crystal & symmetry & system & experiment & method & remark & result \\
\hline
rhombohedral BaO3Ti & R3m & - & BaO3Ti (P4mm): smallest direct gap = 3.05 eV (298 K, optical absorption) & PBE+SOC & - & calculated smallest valence-to-conduction band gap at the same k-point 2.892 eV \\
Au2Cl3I3K2 & Fmm2 & - & - & DFT (PBE) & - & calculated smallest valence-to-conduction band gap at the same k-point 0.529 eV \\
NbO2SrTe & P4/mmm & - & - & DFT-LDA & - & bulk modulus 112 GPa \\
monoclinic HfO2 & P21/c & uniaxial strain ∥ [010]: +2% & unstrained HfO2 (monoclinic, P21/c): band gap = 6.0 eV (approximate) & HSE06@PBE & - & calculated band gap 5.83 eV \\
S2Zr & - & sheet, cell parameters taken from ZrSe2 & - & HSEsol & - & valence band maximum below the vacuum level 7.16 eV \\
GePt6Si2 & P-62m & - & - & DFT (PBE) & - & near-Fermi-level density of states (DOS, window half-width ≈ 0.2 eV) 0.207 states/eV per atom \\
ordered Ge0.25Si0.75O2 & Cmmm & +2.4% biaxial (001) strain at constant perpendicular cell length & - & DFT (PBEsol) & - & electron effective mass 0.38 m_0 \\
ordered WS0.25Se1.75 & Pm & -1% (001) biaxial strain & - & PET-OMAD-S+D3(BJ) (machine-learned potential) & - & ΔE vs. the undeformed cell 3.193 meV atom⁻¹; mean in-plane stress (negative in compression) -2.767 GPa \\
Al6GaSb7 & I-4m2 & +1% biaxial (001) strain at constant perpendicular cell length & - & DFT (PBEsol) & - & hole effective mass mh* harmonically averaged over directions 0.140 m_0; ΔE vs. the undeformed cell 2.108 meV atom⁻¹; mean in-plane stress (negative in compression) 1.155 GPa \\
MnS & R-3m & +1.6% uniaxial strain along [0001], other dimensions held & unstrained MnS (α, Fm-3m): ordered moment = 5 μB (for Mn, 4.2 K) & PBE+rVV10L+U & - & max. atomic spin moment ms 4.536 μ_B; ΔE vs. the undeformed cell 1.693 meV atom⁻¹; longitudinal stress in uniaxial tension (+) or compression (−) 2.098 GPa \\
CoNi2RuSi8 & P4mm & -4.5% (100) biaxial strain & - & DFT (PBEsol) & - & near-Fermi-level density of states (DOS, window half-width ≈ 0.4 eV) 0.294 states/eV per atom; ΔE vs. the undeformed cell 55.06 meV atom⁻¹; mean in-plane stress (negative in compression) -15.42 GPa \\
AlNi6Ru & P4/mmm & uniaxial strain ∥ [110]: -0.8% & - & SevenNet-0 (machine-learned potential) & - & ΔE vs. the undeformed cell 0.277 meV atom⁻¹; longitudinal stress in uniaxial tension (+) or compression (−) -0.959 GPa \\
C5HfTa4 & R-3m & +1% (0001) biaxial strain & - & DFT (PBE) & - & near-Fermi-level density of states (DOS, window half-width ≈ 0.2 eV) 0.271 states/eV per atom \\
ScGaGeSiO7 & P1 & -2% biaxial strain in the (001) plane & - & r2SCAN meta-GGA & without LO-TO splitting & highest phonon wavenumber at q = 0 (without LO–TO splitting) 1071 cm^-1 \\
H8InN4Rb & P4/n & +1.5% biaxial (001) strain at constant perpendicular cell length & - & DFT (PBEsol) & - & average nearest-neighbor distance 1.245 Å; smallest first-neighbour distance of hydrogen 1.028 Å; maximum first-shell bond length around hydrogen 1.030 Å \\
BiIO & - & sheet, uniaxially strained by +3% along a shortest lattice vector, transverse dimensions unchanged & - & DFT-LDA & - & ΔE vs. the undeformed cell 6.483 meV atom⁻¹; in-plane uniaxial stress (+ tensile, − compressive) 2.607 N/m \\
AlAs2Ga2Sb & P3m1 & uniaxial strain ∥ [11-20]: -2% & - & DFT (PBE) & - & calculated band gap 0.00 eV \\
Al4As2PSb & Pmm2 & cell parameters taken from Ga4PAs2Sb & - & DFT (PBEsol) & - & calculated smallest valence-to-conduction band gap at the same k-point 0.827 eV \\
Mg2Pd & P6222 & - & - & DFT (PBEsol) & - & V/N 18.7 Å^3/atom \\
Br5CsPbSn & Fmmm & cell parameters taken from CsPbSnCl5 & - & DFT (PBE) & - & calculated smallest valence-to-conduction band gap at the same k-point 2.720 eV \\
Pb3Si5 & Amm2 & - & - & DFT (PBEsol) & - & V/N 26.5 Å^3/atom \\
CTaTi & R3m & - & - & DFT (PBEsol) & - & unit-cell edge length a 3.085 Å; lattice parameter c 14.48 Å; theoretical density 10.05 g cm⁻³; average nearest-neighbor distance 2.117 Å \\
Ag3AuCu2Sn2 & Amm2 & at 10 GPa & - & DFT (PBEsol) & - & near-Fermi-level density of states (DOS, window half-width ≈ 0.2 eV) 0.255 states/eV per atom \\
CeFe2LaSi2 & P4mm & - & - & MS2 & doubtful & near-Fermi-level density of states (DOS, window half-width ≈ 0.2 eV) 0.671 states/eV per atom \\
MoO9W2 & Cmmm & - & - & DFT (PBE) & - & maximum first-shell bond length around tungsten 1.918 Å \\
GaLi2 & P-62m & - & GaLi2 (Cmcm): volume = 15.83 Å³/atom (diffraction) & rev-vdW-DF2 & - & V/N 16.5 Å^3/atom \\
Fe & I4/mmm & -0.5% (001) biaxial strain & unstrained Fe (Im-3m): volume = 11.70 Å³/atom (8 K, diffraction) & MEAM (force field) & - & V/N 11.6 Å^3/atom \\
AlBN2 & P-3m1 & - & - & optB86b-vdW & - & V/N 10.7 Å^3/atom \\
WO3 & P4/nmm & -3% biaxial strain in the (110) plane & - & DFT (PBE) & doubtful & smallest first-neighbour distance of tungsten 1.753 Å \\
Al10NbW & P312 & - & - & MACE-MPA-0 (machine-learned potential) & - & bulk modulus 143 GPa \\
As2In3P & Imm2 & - & - & DFT (PBE) & - & V/N 28.5 Å^3/atom \\
Sn2GeSi5 & Cmm2 & - & - & WC & - & calculated band gap 0.15 eV \\